Formula & Symmetry & System & Method & Result & expt. \\
\hline
Cr-Ni-Sn compound CrNi₆Sn & P4/mmm, no. 123 & -1% uniaxial deformation along [001] & GGA-PBEsol & total energy per atom referenced to zero strain 0.633 meV/atom; uniaxial stress (tension positive) -1.600 GPa & - \\
chalcopyrite copper gallium disulfide & - & - & vdW-DF3-opt2 & volume per atom 18.7 Å³ per atom & volume 18.72 Å³/atom (diffraction) \\